First-principles data

PET-MAD-S 1.6 (machine-learned potential) run on rhombohedral InAl2BAs4 (R3m) finished: modulus of rigidity (Hill average) = 38.00 GPa, Hill Young's modulus EH = 96.76 GPa, second-order elastic constant C11 = 118.1 GPa, second-order elastic constant C12 = 44.02 GPa, second-order elastic constant C13 = 39.25 GPa, second-order elastic constant C33 = 163.7 GPa
MACE-MPA-0 (machine-learned potential) run on tetragonal ordered Hf0.25Zr0.5Ti0.25N (P4mm) finished: volume = 11.5 Å³/atom
r2SCAN+SOC run on tetragonal TaP (I4_1md) finished: volume = 15.8 Å³/atom
DFT-LDA run on trigonal ordered Mg0.5Zn0.5Se (P3m1), P3m1 site ordering, fraction of unlike pairs = 38% finished: E_f = -0.93 eV per atom
DFT (PBEsol) run on monoclinic AgInPBr (P2/m) finished: cell length a = 6.878 Å, b = 3.913 Å, lattice parameter c = 9.724 Å, crystal density = 6.369 g/cm³, average nearest-neighbour interatomic distance = 2.652 Å, conventional-cell β = 94.33 deg
DFT (PBEsol) run on CdCl2, sheet, +3% in-plane uniaxial strain perpendicular to the shortest lattice vector, other dimensions fixed finished: calculated energy gap = 3.91 eV
PET-OMAD-S (machine-learned potential) run on InGaO3 (R3c), +3.6% shear strain between [1-100] and [11-20] finished: energy relative to the unstrained structure = 3.623 meV per atom, tangential stress = 2.889 GPa
DFT (PBEsol) run on La2FeTiS6 (Fm-3m), at 4.5 GPa (remark: doubtful) finished: DOS within ~0.2 eV of EF = 0.220 states/eV per atom
WC run on tetragonal Ba2SbTaO6 (P4/mmm), at 8 GPa (remark: doubtful) finished: DOS within ~0.2 eV of EF = 0.128 states/eV per atom
DFT (PBE) run on tetragonal WSi2, -2.25% (100) biaxial strain (remark: without LO-TO splitting) finished: highest phonon wavenumber at q = 0 (without LO–TO splitting) = 473 cm^-1 [experiment: WSi2 (I4/mmm): highest zone-centre phonon 450 cm⁻¹ (film, Raman scattering)]
PET-OMat-S (machine-learned potential) run on CuMnRh2F12 (P-1) (remark: not the ground state) finished: bulk modulus B = 29 GPa
WC run on TiRhAl2 (I4/mmm) finished: magnetic moment = 0.32 μB/atom
HSE06@PBE run on ZB InP finished: calculated energy gap = 1.08 eV [experiment: band gap 1.3 eV (sphalerite)]
SevenNet-0 (machine-learned potential) run on rhombohedral RuCo3Si8 (R-3m) finished: volume = 13.4 Å³/atom
r2SCAN meta-GGA run on trigonal ordered W0.5Mo0.5SSe (P3m1) (remark: doubtful: it includes the strain energy of another functional's geometry) finished: E_f = -0.79 eV per atom
PET-OMat-S (machine-learned potential) run on tetragonal Mn5Pt3Ni2 (P4/mmm) finished: bulk modulus B = 147 GPa